compound & space group & case & functional & remark & result & experiment \\
\hline
tetragonal Ag$_{3}$BiTe$_{4}$ & I4/mmm, #139 & - & r²SCAN+SOC & - & energy of formation -0.03 eV per atom & - \\
tetragonal Ag$_{2}$MgS$_{4}$Sn & P$\bar{4}$2m, #111 & - & r²SCAN+D3(BJ)-ATM & - & volume 23.6 Å³ per atom & - \\
Zr2CoNi & P21/m & at 4 GPa & PET-OMAD-S (machine-learned potential) & without LO-TO splitting & top optical phonon 233 cm⁻¹ & - \\
rock-salt aluminium nitride & - & - & evGW0@r²SCAN & - & calculated smallest direct gap 8.203 eV & AlN (F-43m): smallest direct gap 5.93 eV (film, spectroscopic ellipsometry) \\
Hg2Zn2Se3Te & P-4m2 & - & DFT (PBEsol) & - & lowest optical phonon at the zone centre (negative if imaginary) 13.82 cm⁻¹ & - \\
hexagonal AgSbSr & P6$_{3}$/mmc, #194 & - & DFT (PBEsol) & - & volume 27.4 Å³ per atom & volume 27.93 Å³/atom (diffraction) \\
trigonal BaMg$_{2}$S$_{3}$ & P$\bar{3}$m1, #164 & - & DFT (PBEsol) & - & lowest optical phonon at the zone centre (negative if imaginary) 85.16 cm⁻¹; mean electronic relative permittivity 5.937; long-wavelength refractive index (mean over directions) 2.437 & - \\
tetragonal PtTa$_{2}$Zr$_{2}$ & I4/mmm, #139 & - & r2SCAN meta-GGA & - & energy of formation -0.45 eV per atom & - \\
rhombohedral ordered Hg$_{0.2}$Zn$_{0.8}$Te & R3m, #160 & +3% strain along [1$\bar{1}$00], no Poisson relaxation & r2SCAN meta-GGA & - & calculated band gap 0.72 eV & - \\
rhombohedral Ca$_{3}$O$_{8}$Ta$_{2}$ & R$\bar{3}$m, #166 & - & DFT (PBEsol) & doubtful: the cell is unstable against strain in DFT & elastic constant C11 111.3 GPa; elastic constant C12 64.22 GPa; elastic constant C13 83.79 GPa; elastic constant C33 257.3 GPa; elastic constant C44 -96.54 GPa & - \\
monoclinic AlAuCsF$_{6}$ & C2, #5 & - & r2SCAN meta-GGA & - & energy of formation -2.65 eV per atom & - \\
tetragonal ordered GeAs$_{0.25}$P$_{0.75}$ & I4mm, #107 & - & DFT (PBEsol) & without LO-TO splitting & top optical phonon 321 cm⁻¹ & - \\
half-Heusler TiPtGe & F-43m & +2% uniaxial strain along [111] & PBEsol on HSE06 bands + SOC & - & hole mobility at 300 K (mean over directions) 104.8 cm²/(V s); hole mobility at 300 K (along the stress) 55.23 cm²/(V s); hole mobility at 300 K (across the stress, on average) 129.6 cm²/(V s) & - \\
triclinic AgCdCuSSnTe$_{3}$ & P1, #1 & - & DFT-LDA & - & volume 28.1 Å³ per atom & - \\
cubic CRu$_{3}$Zr & Pm$\bar{3}$m, #221 & - & DFT (PBEsol) & - & energy of formation -0.37 eV per atom & - \\
orthorhombic hafnium disulphide (HfS$_{2}$) & Pca2$_{1}$, #29 & - & HSE06 hybrid DFT & - & calculated band gap 1.99 eV & HfS2 (phase not stated): band gap 1.96 eV (single crystal, 298 K, indirect, E perpendicular to c, optical transmission) \\
rhombohedral AsLa$_{2}$Se & R$\bar{3}$m, #166 & - & DFT (PBEsol) & - & volume 27.9 Å³ per atom & - \\
CaAg5Si & P4/mmm & - & SCAN & doubtful: it includes the strain energy of another functional's geometry & energy of formation 0.03 eV per atom & - \\
hexagonal AsNiTa & P6$_{3}$/mmc, #194 & - & HSE06 hybrid DFT & - & energy of formation -0.40 eV per atom & - \\
Ta4V4AlSn3 & P2/m & - & r2SCAN meta-GGA & - & density of states within about 0.4 eV of the Fermi level 0.746 states/eV per atom; highest zone-centre vibration of the computed cell 461.4 cm⁻¹; energy of mixing from TaVSn and TaVAl in the Imma structure -5.629 meV/atom & - \\
MnNi & Pmmn & - & HSE06 hybrid DFT & - & calculated band gap 0.00 eV & MnNi (L1_0, P4/mmm): band gap 0 eV (a metal, no gap) \\
K2ThCu2S4 & C2/m & at 3 GPa & HSE06 hybrid DFT & - & lattice constant a 14.32 Å; lattice constant b 3.967 Å; lattice constant c 7.402 Å; density 4.752 g/cm³; mean distance to the nearest neighbour 2.579 Å; shortest distance from S to its first shell of neighbours 2.353 Å & K2ThCu2S4 (C2/m): a = 14.522, b = 4.026, c = 7.566 Å (on the paper's own axes) \\
monoclinic cadmium metastannate (CdSnO$_{3}$) & P2$_{1}$/m, #11 & -2.25% axial strain in the [010] direction & DFT (PBEsol) & - & energy relative to the unstrained cell 4.102 meV/atom; uniaxial stress, positive in tension -3.939 GPa & - \\
orthorhombic CHf$_{2}$N$_{3}$Nb$_{2}$ & Cmmm, #65 & - & MACE-MPA-0 (machine-learned potential) & without LO-TO splitting & top optical phonon 564 cm⁻¹ & - \\